Q: What does HSE06 give for Ag2HgI4 [I-4]?
A: The calculated energy gap is 2.2 eV.
As measured, Ag2HgI4 (I-4) has a band gap of 2.45 eV (nanostructure, diffuse reflectance).

Q: What does HSE06 give for Cs2 F6 Se1 [Fm-3m, no. 225]?
A: The calculated energy gap is 5.7 eV.

Q: What does HSE06 give for As1 Cu1 Se1 [Pnma, no. 62]?
A: The calculated energy gap is 0.1 eV.

Task: estimate the HSE06 result for Mg1 O2 Zn1 [P4/mmm, no. 123].
Answer: calculated energy gap 3.5 eV
In experiments on Mg1 O2 Zn1 (alloy, P63mc), the band gap is 4.5 eV (film).

Q: What does an optimally tuned hybrid with spin-orbit coupling give for In1 N1 Se2 Th1 [P21/m, no. 11]?
A: The calculated energy gap is 1.1 eV.

Task: estimate the HSE06 result for Rb6Ag2OS [Fm-3m].
Answer: calculated energy gap 1.5 eV

Q: What does HSE06 give for Br1 Cl1 Tl2 [Amm2, no. 38]?
A: The calculated energy gap is 2.8 eV.

Q: What does PBE give for Cr1 Pt6 V1 [Fm-3m, no. 225]?
A: The calculated energy gap is 0.0 eV.

Task: estimate the r2SCAN+U result for Fe8 O16 Si3 [Cm, no. 8].
Answer: calculated energy gap 0.4 eV

Task: estimate the HSE06 result for Se1 Te1 W1 [Cm, no. 8].
Answer: calculated energy gap 1.4 eV

Task: estimate the r²SCAN result for Al1 N4 Sc3 [Cmmm, no. 65].
Answer: calculated energy gap 0.7 eV

Task: estimate the r2SCANh result for BaAlGeH [P3m1].
Answer: calculated energy gap 1.4 eV

Task: estimate the DD-r2SCANH with spin-orbit coupling result for grumiplucite (Bi2HgS4) [C2/m, no. 12].
Answer: calculated energy gap 1.4 eV
Experimentally, it has a band gap of 1.41 eV (powder, diffuse reflectance).

Q: What does HSE06 give for V2TeSeI2 [Imm2]?
A: The calculated energy gap is 0.8 eV.

Q: What does HSE06 give for Cu1 Li3 O2 [Ibam, no. 72]?
A: The calculated energy gap is 3.1 eV.

Q: What does HSE06 give for Pt2 Rb3 S10 Sc3 [Cm, no. 8]?
A: The calculated energy gap is 2.3 eV.

Task: estimate the r2SCAN+rVV10 result for potassium trifluorochromate(II) (KCrF3) [I4/mcm, no. 140].
Answer: calculated energy gap 1.4 eV

Q: What does r2SCAN0 give for Br1 F4 Li5 [I4/m, no. 87]?
A: The calculated energy gap is 9.2 eV.

Task: estimate the r2SCAN+rVV10 result for Cl1 In1 La2 Se4 [C2/m, no. 12].
Answer: calculated energy gap 1.0 eV

Task: estimate the rev-vdW-DF2 result for 3R-tantalum(IV) sulfide [R3m, no. 160].
Answer: calculated energy gap 0.0 eV

Q: What does HSE06 give for aluminum orthovanadate (AlVO4) [I-4, no. 82]?
A: The calculated energy gap is 5.0 eV.

Task: estimate the HSE06 result for O4 Th1 Zr1 [P-4m2, no. 115].
Answer: calculated energy gap 4.5 eV

Q: What does HSE06 give for Al1 As4 Li1 Mn4 [I-42m, no. 121]?
A: The calculated energy gap is 1.5 eV.

Task: estimate the HSE06 result for Cs2 Ge2 O3 [R-3m, no. 166].
Answer: calculated energy gap 1.9 eV